Simulation summary

BaSF (C2/m, no. 12) by DFT-HSE06 => calculated electronic band gap 3.6 eV [expt.: band gap = 2.7 eV (optical reflectance)]
CuBr (copper bromide) (Cmcm, no. 63) by r²SCAN+D4 => calculated electronic band gap 0.7 eV [expt.: CuBr (zincblende, F-43m): band gap = 3.0 eV (direct, approximate)]
pyrochlore Lu$_{2}$Ti$_{2}$O$_{7}$ (Fd$\bar{3}$m, no. 227) by DFT-HSE06 => calculated electronic band gap 4.4 eV
Cs$_{2}$Se (cesium selenide) (P$\bar{3}$m1, no. 164) by rev-vdW-DF2 => calculated electronic band gap 1.5 eV
Li2FeAlO4 (C2221) by r²SCAN+U => calculated electronic band gap 3.6 eV
Ba$_{2}$SrSb$_{2}$ (barium strontium antimonide) (Pnma, no. 62) by DFT-HSE06 => calculated electronic band gap 1.2 eV
LuCuO$_{2}$ (lutetium copper oxide) (P6$_{3}$/mmc, no. 194) by DFT-HSE06 => calculated electronic band gap 3.9 eV
CaZn2P2 (P-3m1) by HSE06 with spin-orbit coupling => calculated electronic band gap 1.5 eV
MgFe$_{2}$F$_{6}$ (magnesium iron fluoride) (C2/m, no. 12) by r²SCAN+U => calculated electronic band gap 3.0 eV
K3RbCs2Sb2 (P-4m2, #115) by DFT-HSE06 => calculated electronic band gap 1.6 eV
Na$_{2}$HgO$_{2}$ (sodium mercury oxide) (Fddd, no. 70) by DFT-HSE06 => calculated electronic band gap 3.6 eV
BiIn$_{2}$Te$_{2}$ (bismuth indium telluride) (R$\bar{3}$m, no. 166) by DFT-HSE06 => calculated electronic band gap 0.0 eV
RbClO4 (Pnma) by DFT-HSE06 => calculated electronic band gap 7.7 eV
Na$_{2}$LaAcO$_{4}$ (sodium lanthanum actinium oxide) (P2$_{1}$/m, no. 11) by DFT-HSE06 => calculated electronic band gap 4.3 eV
K$_{2}$Ag$_{3}$Au$_{3}$S$_{4}$ (potassium silver gold sulfide) (P$\bar{3}$m1, no. 164) by DFT-HSE06 => calculated electronic band gap 2.2 eV
Cs$_{3}$LiPb$_{4}$ intermetallic (R3m, no. 160) by DFT-PBE => calculated electronic band gap 0.9 eV
RbCrCl$_{3}$ (rubidium chromium chloride) (P4/mbm, no. 127) by r²SCAN+U => calculated electronic band gap 0.2 eV
Zr4Sb2H (I4/mmm) by DFT-r2SCAN => calculated electronic band gap 0.0 eV
BaBeI$_{4}$ (barium beryllium iodide) (P4/nbm, no. 125) by DFT-HSE06 => calculated electronic band gap 4.2 eV
Mn$_{3}$(BO$_{3}$)$_{2}$ (R3c, no. 161) by r²SCAN+U => calculated electronic band gap 3.0 eV
AtIBr (P-1) by DFT-HSE06 => calculated electronic band gap 1.8 eV
Zr$_{2}$Tl$_{3}$C (zirconium thallium carbide) (P6$_{3}$/mmc, no. 194), non-spin-polarized by DFT-r2SCAN => calculated electronic band gap 0.0 eV
UOs$_{3}$B$_{2}$ (uranium osmium boride) (P6/mmm, no. 191) by DFT-PBE => calculated electronic band gap 0.0 eV
RbLuF$_{4}$ (rubidium lutetium fluoride) (Cmcm, no. 63) by DFT-HSE06 => calculated electronic band gap 8.1 eV